DFT results

Within DD-r2SCANH, Pb substituting for Sn in Ba3MnSn2O9 [P-3m1] (1 in 4) is found to have a theoretical widest gap in the density of states around EF of 2.097 eV, a theoretical HOMO-LUMO gap of 2.097 eV, a net magnetic moment of the simulation cell (spin only) of 6 μB and a max. atomic spin moment ms of 2.774 μB.

A sheet of Re2SSe3 [P-1] (3 layers) was studied in HISS, where its IP equals 6.0 eV.

ZrCoCu2 [Fmmm] was studied in hybrid DFT (HSE06), where its theoretical VBM–CBM gap equals 0.0 eV.

In3Al2NP4 [Cm] was studied in r2SCAN+rVV10 (remark: doubtful), where its hole eff. mass (directional harmonic avg.) equals 0.254 m_e.

Within optB88-vdW, the (001) surface of CsAuSe2S [C2/c] (3.5 Å film) is found to have an E_vac − E_CBM of 2.9 eV.

Within r2SCAN+SOC, the (11-20) surface of BaCu [R-3m] (8.7 Å film) is found to have a work function φ of 2.4 eV. As measured, BaCu (P63/mmc) has a work function of 2.5 eV.

Within sX-LDA, the (101̄0) facet of BiKS₂ [P3̄m1, no. 164] (7.0 Å film) is found to have an E_vac − E_CBM of 3.6 eV.

Within DFT-PBEsol, a substitutional sulfur impurity at the chlorine site in ClH₂LuO₂ [Pnma, no. 62] (1 in 8) is found to have a substitutional energy of 2.9 eV.

Within MS-B86bl, the (112̄0) facet of BaRh₂Zn [R3m, no. 160] (10.9 Å film) (remark: doubtful: it includes the strain energy of another functional's geometry) is found to have a surface energy per unit area of 1.1 J m-2.

Co₂GeZn [P4/mmm, no. 123] was studied in HISS, where its density of states within about 0.2 eV of the Fermi energy equals 0.367 states/eV per atom and its avg. Fermi velocity vF equals 2.481 10⁵ m/s.

Cd₃Mg₂STe₄ [R3m, no. 160] was studied in DFT-PBEsol, where its volume equals 32 Å3/atom.

Within MACE-MPA-0+D3(BJ) (machine-learned potential), chalcopyrite AgAlSe2 [I-42d] is found to have a stiffness matrix element C11 of 76.26 GPa, a stiffness matrix element C12 of 54.86 GPa, a stiffness matrix element C13 of 50.65 GPa, a stiffness matrix element C33 of 60.50 GPa and a stiffness matrix element C44 of -0.42 GPa.

ordered MgS₀.₂Se₀.₈ [Immm, no. 71] was studied in r2SCAN+D3(BJ) (remark: doubtful), where its effective mass of electrons equals 0.31 m_e.

Within DFT-PBEsol, a substitutional calcium impurity at the tin site in Cu₂S₄SnZn [I4̄2m, no. 121] (1 in 4) is found to have a substitutional energy of -1.5 eV.

Within DFT (r2SCAN), a substitutional titanium impurity at the zirconium site in Ni₂Si₂Zr [I4/mmm, no. 139] (1 in 5) is found to have a density of states within about 0.4 eV of the Fermi energy of 0.607 states/eV per atom.

Within SevenNet-l3i5 (machine-learned potential), a substitutional lanthanum impurity at the strontium site in Ba₂InSr [P4/mmm, no. 123] (1 in 8) is found to have a substitutional energy of 0.8 eV.

Within SCAN, BiPdSe [P2₁3, no. 198] is found to have a density of states within about 0.4 eV of the Fermi energy of 0.405 states/eV per atom.

Within r2SCAN-L, PtS₃SeSn [Cm, no. 8] (remark: doubtful: it includes the strain energy of another functional's geometry) is found to have an E_form of -0.5 eV per atom.

Within PET-OMAD-S (machine-learned potential), the (101̄0) facet of Rh₂SnY [P6₃/mmc, no. 194] (11.5 Å film) is found to have a surface energy per unit area of 1.7 J m-2.

Within PBE0, Hf substituting for Bi (site 2 of 2) in Bi2O2ClBr [P4mm] (1 in 8) (remark: doubtful) is found to have a net magnetic moment of the simulation cell (spin only) of 0.248 μB and a max. atomic spin moment ms of 0.020 μB.

FeGaPt₂ [I4/mmm, no. 139] was studied in DFT-PBEsol, where its a-axis length equals 3.899 Å, its c equals 7.337 Å, its ρ equals 15.36 g cm⁻³, its average nearest-neighbour interatomic distance equals 2.677 Å and its shortest interatomic distance equals 2.677 Å.

Cu₁₂NbTi₂ [I4/m, no. 87] was studied in DFT (r2SCAN), where its volume equals 12 Å3/atom.

A neutral vacancy on the tin sublattice in N₄SiSnZn₂ [I4̄, no. 82] (40-atom cell) was studied in mTASK, where its net magnetic moment of the simulation cell (spin only) equals 4 μB and its max. atomic spin moment ms equals 0.636 μB.

The (110) facet of FeTa₂V [P4/mmm, no. 123] (8.7 Å film) was studied in DFT (LDA), where its density of states within about 0.2 eV of the Fermi energy equals 1.204 states/eV per atom and its max. atomic spin moment ms equals 0.000 μB.